DFT results

WVSn2S8 [C2/m] by PET-OMAD-S (machine-learned potential) → volume 21 Å³/atom
PtCuAl3 [P3m1] by EAM (force field) (remark: doubtful: it relaxed to a cell whose proportions differ from the given one's by over 8%) → elastic constant C44 21.78 GPa
CoIrNi2Si4 [Pm] by GFN1-xTB (tight binding) → shear modulus (Hill average) 51.85 GPa, Young's modulus (Hill average) 137.0 GPa
SnCu [P4/nmm] by DFT (PBEsol) → volume 18 Å³/atom; vs experiment: SnCu (P63/mmc): volume 19.33 Å³/atom (diffraction)
Sb2SSeTe [R3m], +1.5% biaxial strain in the (0001) plane, other dimensions held by PBE+D3(BJ) → lowest optical phonon at the zone centre (negative if imaginary) 45.45 cm⁻¹
AuAg [P6_3/mmc] by DFT (PBEsol) → density 12.62 g/cm³, mean distance to the nearest neighbour 2.728 Å, lattice constant a 4.133 Å, lattice constant c 5.422 Å, mean distance from the Ag site to its 6 nearest neighbours 2.744 Å
Sc2InAlO6 [R3] by SevenNet-0 (machine-learned potential) → lowest optical phonon at the zone centre (negative if imaginary) 158.4 cm⁻¹
ordered YTa0.5Nb0.5O4 [C2], -0.75% uniaxial strain along [001] by DFT (PBEsol) → hole mass (harmonic mean over directions) 1.828 m_e, energy relative to the unstrained cell 0.542 meV/atom, uniaxial stress, positive in tension -1.886 GPa
ordered Ga0.875In0.125P [P3m1] by RPBE → energy of formation -0.4 eV/atom
PtOTe [P3m1] by DFT (PBE) → shear modulus (Hill average) 18.90 GPa, Young's modulus (Hill average) 53.00 GPa, elastic constant C11 177.6 GPa, elastic constant C12 80.16 GPa, elastic constant C13 61.58 GPa, elastic constant C33 97.37 GPa
K2SnCl6 [Fm-3m] by DFT-LDA → volume 25 Å³/atom; vs experiment: volume 27.45 Å³/atom (diffraction)
wurtzite LiI, -2.25% biaxial strain in the (0001) plane by DFT (PBEsol) → static permittivity 5; vs experiment: unstrained LiI (Fm-3m): static permittivity 16.85
ordered Sc0.5Al0.5N [P4/mmm], +1.5% biaxial strain in the (100) plane by DFT (PBE) → hole mass (harmonic mean over directions) 0.284 m_e, energy relative to the unstrained cell 6.878 meV/atom, mean in-plane stress, positive in tension 7.266 GPa
ordered Si0.5Sn0.5 [P3m1] by MACE-MPA-0 (machine-learned potential) → volume 27 Å³/atom
InCuH2O2 [C2] by DFT (PBEsol) → shortest distance from H to its first shell of neighbours 0.989 Å, longest distance from H to its first shell of neighbours 0.989 Å
monoclinic InSe [C2/m] by DFT-LDA → bulk modulus 45 GPa; vs experiment: bulk modulus 44 GPa (equation-of-state fit)
SnSSe, 2D slab, +1.6% biaxial strain in its plane by r²SCAN+rVV10 (remark: doubtful) → electron affinity 5.4 eV
LaMnGa2 [P4/mmm], +2.4% biaxial strain in the (001) plane, other dimensions held by DFT (r2SCAN) → net moment 0.9 μB/atom
CsMgBr3 [P63/mmc] by PET-OMAD-S (machine-learned potential) → volume 32 Å³/atom
ZrTaC2 [R-3m], +2% uniaxial strain along [0001], other dimensions held by MACE-MPA-0 (machine-learned potential) → energy relative to the unstrained cell 8.838 meV/atom, uniaxial stress, positive in tension 11.49 GPa
ordered Ga0.5Al0.5P0.5As0.5 [P3m1] by DFT (PBEsol) (remark: doubtful) → static permittivity 13
RbLiTa2O6 [Fm-3m] by DFT (PBE) (remark: doubtful) → hole mass (harmonic mean over directions) 1.523 m_e
Pd2Si [P-62m] by PET-OMat-S (machine-learned potential) → lowest optical phonon at the zone centre (negative if imaginary) 19.89 cm⁻¹
SrCaSn2O6 [Fm-3m] by DFT (r2SCAN) → density 5.812 g/cm³, mean distance to the nearest neighbour 2.187 Å, lattice constant a 8.077 Å, mean distance from the Sn site to its 6 nearest neighbours 2.019 Å
Zr3WRu2Si3 [Amm2], +1.5% biaxial strain in the (100) plane, other dimensions held by MACE-MPA-0 (machine-learned potential) → energy relative to the unstrained cell 9.569 meV/atom, mean in-plane stress, positive in tension 6.069 GPa
WPCl, 2D slab, +4% biaxial strain in its plane by HSE06@PBE (remark: doubtful) → ionization energy 6.4 eV
rutile TiO2 [P42/mnm], -1.6% uniaxial strain along [001] by PBE+U → theoretical smallest direct gap 2.177 eV; vs experiment: unstrained TiO2 (rutile, P42/mnm): smallest direct gap 3.2 eV
Mn3Ni2VO8 [C2/m] by PBE+U → largest spin moment on one atom 4.580 μB
CaVAsO6 [Cm], +0.5% biaxial strain in the (001) plane by DFT (r2SCAN) → theoretical smallest direct gap 2.600 eV
Nb3AsP2 [C2], +2.4% biaxial strain in the (100) plane by DFT (r2SCAN) → energy relative to the unstrained cell 19.89 meV/atom, mean in-plane stress, positive in tension 7.857 GPa
ordered Ge0.5Si0.5O2 [C222_1], +3.6% shear strain between [010] and [100] by DFT (PBE) → theoretical band gap 4.1 eV
beta-Si3N4 [P6_3/m], +2.4% biaxial strain in the (0001) plane by DFT (r2SCAN) → theoretical band gap 4.8 eV; vs experiment: unstrained Si3N4 (amorphous): band gap 5.0 eV (298 K)